DFT results

Calculations on In6GaP4As3 (space group R3m) with HSE06 hybrid DFT yield an energy of formation of -0.35 eV per atom. Calculations on Rb2Ag2SeTe (space group P-6m2) with HSE06 hybrid DFT yield a calculated smallest direct gap of 0.696 eV. With HSE06 hybrid DFT, we obtain for ordered Al0.5Ga0.5Sb (space group R3m) (2/2 SL) a calculated band gap of 1.17 eV. Calculations on Hf2AlSiGe (space group Imm2) with HSE06 hybrid DFT yield a bulk modulus of 137 GPa. With r2SCAN meta-GGA, we obtain for Ag2GaAlSe4 (space group I-42m) a lowest optical phonon at the zone centre (negative if imaginary) of 42.47 cm⁻¹. With PET-OMAD-S (machine-learned potential), we obtain for zircon-type YPO4 a mean lattice thermal conductivity at 300 K of 15.27 W/(m K), a lattice thermal conductivity across the c axis at 300 K of 12.19 W/(m K), a lattice thermal conductivity along the c axis at 300 K of 21.43 W/(m K) and a mean lattice thermal conductivity at 300 K with a single isotope of each element of 15.29 W/(m K). Experimentally, it has a thermal conductivity of 12.02 W/(m K) (polycrystal, 98% dense, 293 K, from thermal diffusivity and specific heat). Calculations on SnGe4Si (space group Imm2) with LDA+SOC yield a volume of 23.9 Å³ per atom. With r2SCAN meta-GGA, we obtain for ZnAlAsSe (space group R3m) ((0001)-plane biaxial strain: -0.5%) a calculated band gap of 2.02 eV. With r2SCAN meta-GGA, we obtain for ScPdCu3Ni (space group R3m) a volume of 13.2 Å³ per atom. With DFT-LDA, we obtain for MgNbPt2 (space group P4/mmm) a volume of 15.2 Å³ per atom. Calculations on AgAuGa2Se4 (space group P2/m) with r2SCAN meta-GGA yield a mean electronic relative permittivity of 4.769 and a long-wavelength refractive index (mean over directions) of 2.184. Calculations on CoSe (space group P63/mmc) with HSE06 hybrid DFT yield a volume of 14.3 Å³ per atom. Experimentally, it has a volume of 15.12 Å³/atom (diffraction). With DFT-LDA, we obtain for Zn3V2O8 (space group P-1) (at 15 GPa) a volume of 9.7 Å³ per atom. Calculations on Ta4FeCo (space group I422) with SevenNet-0 (machine-learned potential) yield an elastic constant C44 of 44.77 GPa, a Poisson's ratio (Hill average) of 0.408, a longitudinal speed of sound in a polycrystal of 4.395 km/s, a transverse speed of sound in a polycrystal of 1.729 km/s and an elastic Debye temperature of 233.6 K. With r2SCAN meta-GGA, we obtain for MnP-type NiSi (uniaxial strain ∥ [001]: -2%) a lattice constant a of 5.119 Å, a lattice constant b of 3.386 Å, a lattice constant c of 5.448 Å, a density of 6.104 g/cm³, a mean distance to the nearest neighbour of 2.261 Å and a shortest distance from Ni to its first shell of neighbours of 2.261 Å. Measurements on NiSi (Pnma) find a = 5.175, b = 3.332, c = 5.609 Å (diffraction, on the paper's own axes). Measurements on unstrained NiSi (Pnma) find a density of 5.92 g/cm³. With revPBE0, we obtain for ScBiS3 (space group R3c) a calculated band gap of 3.18 eV. Calculations on Nb2GaSb3 (space group P-4m2) with HSE06 hybrid DFT yield an elastic constant C33 of 302.8 GPa, an elastic constant C44 of 82.62 GPa, a Poisson's ratio (Hill average) of 0.216, a longitudinal speed of sound in a polycrystal of 5.417 km/s, a transverse speed of sound in a polycrystal of 3.261 km/s and an elastic Debye temperature of 395.0 K. With r2SCAN meta-GGA, we obtain for CuGe2Bi3 (space group Imm2) (remark: metallic, and in good metals electrons carry most of the heat; the lattice part leaves out scattering by electrons, so may be too high) a lowest optical phonon at the zone centre (negative if imaginary) of 37.19 cm⁻¹, a mean lattice thermal conductivity at 300 K of 7.669 W/(m K) and a mean lattice thermal conductivity at 300 K with a single isotope of each element of 7.735 W/(m K). Calculations on rutile SnO2 (space group P42/mnm) with r2SCAN meta-GGA yield a highest zone-centre vibration of the computed cell of 763.6 cm⁻¹. Calculations on TaCoGe (space group P63mc) with r2SCAN meta-GGA yield an energy of formation of -0.35 eV per atom. Calculations on Ge4F4I3Br (space group Cm) with DFT-LDA yield a volume of 21.0 Å³ per atom. Calculations on Pd5Zn (space group P-62m) with DFT (PBEsol) yield a bulk modulus of 190 GPa. With SCAN+rVV10, we obtain for Pt2CuIn (space group Pmmm) a density of states within about 0.2 eV of the Fermi level of 0.258 states/eV per atom, a mean Fermi velocity of 9.166 10⁵ m/s and an energy relative to the I4/mmm structure of 45.63 meV/atom. With DFT (PBEsol), we obtain for HgZn4S3Se2 (space group R3m) (remark: doubtful: the gap is so narrow that the bands may be inverted) a mean electron mass of 0.07 electron masses. With DFT (PBEsol), we obtain for Li2SnGeS4 (space group I-42m) a volume of 19.7 Å³ per atom. With DFT (PBEsol), we obtain for Zn2GeSiSb2As2 (space group C2) a transverse speed of sound in a polycrystal of 2.534 km/s and an elastic Debye temperature of 288.4 K. Calculations on Cd2Zn4S3Se3 (space group P3m1) (+1% biaxial strain in the (10-10) plane) with HSE06 hybrid DFT (remark: without LO-TO splitting) yield a top optical phonon of 318 cm⁻¹. Calculations on Mo4TeSSe6 (space group Cm) with GFN1-xTB (tight binding) (remark: doubtful: it relaxed to a cell whose proportions differ from the given one's by over 8%) yield a volume of 19.8 Å³ per atom. With PET-OMat-S (machine-learned potential), we obtain for InGa3PSb3 (space group P3m1) a volume of 29.3 Å³ per atom. With DFT (PBEsol), we obtain for NaBaAgHfSe4 (space group I-4) (remark: without LO-TO splitting) a top optical phonon of 231 cm⁻¹. With HSEsol, we obtain for TaNiAl (space group Imma) a density of states within about 0.2 eV of the Fermi level of 0.585 states/eV per atom. With DFT (PBEsol), we obtain for ordered ScAl0.5In0.5 (space group Fm-3m) (with the lattice vectors of Sc2ZnIn) a lowest optical phonon at the zone centre (negative if imaginary) of 179.1 cm⁻¹.